cubic Laves phase CaPd2: theory against experiment

### Lattice constant a
| source | value | notes |
|---|---|---|
| PBEsol | 7.607 Å | calculated |
| PBE | 7.741 Å | calculated |
| r²SCAN | 7.68 Å | calculated |
| measured | 7.665 Å | powder |
| measured | 7.652 Å | C15 |
| measured | 7.65 Å | MgCu2 type |

### Melting point
| source | value | notes |
|---|---|---|
| r²SCAN | 1506 K | calculated |
| measured | 1573 K | - |